{"formula": "LaMn2Si2", "sg": "#139", "xc": "DFT-r2SCAN", "largest atomic moment [μB]": 3.54, "magnetisation [T]": 0.00, "size of the spin polarisation at Fermi level [%]": 0.00, "lead of parallel spins over the best other order [meV per magnetic atom]": -127, "measured": "ordered moment 2.4 μB (for Mn, 2 K, neutron diffraction), saturation moment per atom 0.616 μB (ThCr2Si2 type, powder, 4.2 K, at 20 kOe, Faraday method)"}